crystal & symmetry & method & mean atomic volume [Å^3/atom] & measured \\
\hline
Co1 Sn2 & No. 140 & DFT-r2SCAN & 18.0 & volume = 18.42 Å³/atom (diffraction) \\
Cr1 Cs2 P1 S5 & No. 4 & r²SCAN+rVV10 & 29.9 & - \\